crystal & symmetry & case & method & calculated bandgap [eV] & lab value \\
\hline
tetragonal Zn7S5Se2 & I-4m2, tetragonal & - & r²SCAN & 2.42 & - \\
trigonal Al2NP & P3m1, trigonal & [0001]–[1-100] shear strain: +4.5% & WC & 0.00 & - \\
hexagonal WMo2N3 & P-6m2, hexagonal & - & RPBE & 0.00 & - \\
PbGe2SiO8 & C2 & on the lattice of SnGe2SiO8 & GGA-PBEsol & 1.75 & - \\
rhombohedral InBAsBi & R3m, rhombohedral & - & PBE+D3(BJ) & 0.00 & - \\
monoclinic zinc tin trioxide (ZnSnO3) & C2/m, monoclinic & - & LDA & 0.89 & ZnSnO3 (phase not stated): band gap 3.5 eV (1e+20 carriers per cm³) \\
GaAlNAs & R3m & -0.75% biaxial strain in the (0001) plane & GGA-PBEsol & 0.00 & - \\
orthorhombic lithium magnesium nitride & - & - & HSE06@PBE & 3.52 & LiMgN (alloy, Fm-3m): band gap 3.3 eV \\